| Compound | Space group | System | Method | Remark | Volume [Å³ per atom] | experiment |
|---|---|---|---|---|---|---|
| HfZr2C2 | R-3m | - | PET-MAD-S 1.6 (machine-learned potential) | - | 15.6 | - |
| MgZn2STeSe | C2 | - | PET-MAD-S 1.6 (machine-learned potential) | - | 24.6 | - |
| cubic InN | - | -2.4% isotropic strain within the (001) plane | r²SCAN | - | 15.4 | unstrained InN (P63mc): volume 15.39 Å³/atom (diffraction) |
| La4Zn4Ge2InSn | Imm2 | - | HSE | - | 25.0 | - |
| Ti2Pt2Ni2InAl | P-4m2 | under 9 GPa pressure | vdW-DF3-opt2 | - | 14.0 | - |
| NbAs | I41md | +1% biaxial strain in the (110) plane | CHGNet 0.3.0 (machine-learned potential) | - | 18.0 | unstrained NbAs (I41md): volume 17.39 Å³/atom (diffraction) |
| ramsdellite-type TiO2 | - | +2.4% isotropic strain within the (100) plane | r²SCAN | - | 11.7 | unstrained TiO2 (Pnma): volume 11.43 Å³/atom (diffraction) |
| TiAgGa2 | P4/mmm | - | r²SCAN | - | 15.9 | - |
| Ti6Zn2AlIn3 | I4mm | - | HSE | - | 17.2 | - |
| AuPd2 | Immm | - | EAM (force field) | - | 15.5 | - |
| FrK2H3 | P-3m1 | - | r²SCAN | - | 26.3 | - |
| Ga2NP | R3m | - | r²SCAN+SOC | - | 15.6 | - |
| BaCuAlSi2 | I-4m2 | -0.8% uniaxial strain along [001] | SG4 | - | 19.1 | - |
| chalcopyrite LiAlTe2 | - | - | AM05 | - | 30.1 | - |
| In5P4Sb | I-4m2 | -3% isotropic strain within the (001) plane | GGA-PBEsol | - | 26.3 | - |
| Hg4ZnS5 | I-4m2 | uniaxially strained by +1% along [100] | PET-OMAD-S (machine-learned potential) | - | 24.0 | - |
| CsK2Tl2H5 | C2/m | - | HSE | - | 24.0 | - |
| Cd6Zn2SSe7 | P3m1 | - | HSE | - | 27.1 | - |
| Ag2RuBr6 | Fm-3m | - | SevenNet-l3i5 (machine-learned potential) | not the ground state | 27.3 | - |
| TiRuCoGa | F-43m | - | r²SCAN | - | 13.0 | - |
| LaNiO3 | Imma | - | r²SCAN | - | 11.1 | LaNiO3 (R-3c): volume 11.30 Å³/atom (diffraction) |
| Mg2TeS | Cm | - | AM05 | - | 27.7 | - |
| Co2B | I4/mcm | - | GGA-PBEsol | - | 8.4 | volume 8.85 Å³/atom (diffraction) |
| SrCaSc2Sb2O2 | Pmm2 | - | HSE | - | 24.5 | - |
| Ge3Si5 | R3m | - | LDA | - | 20.8 | - |
| Nb4PdIn | P2/m | - | r²SCAN | - | 17.9 | - |
| Zr2Ni2Sn | Cmmm | - | r²SCAN-L | - | 17.7 | Zr2Ni2Sn (P4/mbm): volume 17.05 Å³/atom (diffraction) |
| MgLaScIn | Imm2 | - | SG4 | - | 25.7 | - |
| TiMo3Si2 | Fmm2 | - | vdW-DF3-opt1 | - | 14.5 | - |
| Al2Ge2O7 | C2/m | - | SevenNet-l3i5 (machine-learned potential) | - | 11.0 | Al2Ge2O7 (C2/c): volume 11.39 Å³/atom (diffraction) |
| φ-AgIn2 | I4/mcm | - | optB88-vdW | - | 23.3 | volume 22.17 Å³/atom (diffraction) |
| HfGe2 | Fddd | - | HSE | - | 17.6 | HfGe2 (Cmcm): volume 18.03 Å³/atom (diffraction) |